With PBE, we obtain for Zn2PbSb (Pm) a volume of 23.3 Å³/atom.

With LDA, we obtain for In4N2PSb (Cm) a volume of 21.6 Å³/atom.

With MACE-MPA-0 (machine-learned potential), we obtain for triclinic SnSiGe2O8 (P-1) a volume of 9.9 Å³/atom.

With r2SCAN+D3(BJ), we obtain for tetragonal intermetallic TiAl2 (I4/mmm) a volume of 15.7 Å³/atom. Experimentally, TiAl2 (Cmmm) has a volume of 16.09 Å³/atom (diffraction).

Calculations on hexagonal ScBN2 (P-6m2) with rVV10 yield a volume of 14.7 Å³/atom.

With PET-OMat-S (machine-learned potential), we obtain for SnGe2Si5 (P3m1) (-1.6% biaxial strain in the (0001) plane) a volume of 22.3 Å³/atom.

With MS2, we obtain for BN (F-43m) a volume of 5.8 Å³/atom. As measured, it has a volume of 5.91 Å³/atom (diffraction).

Calculations on tetragonal tin silicide SnSi3 (P-4m2) with PBEsol yield a volume of 23.2 Å³/atom.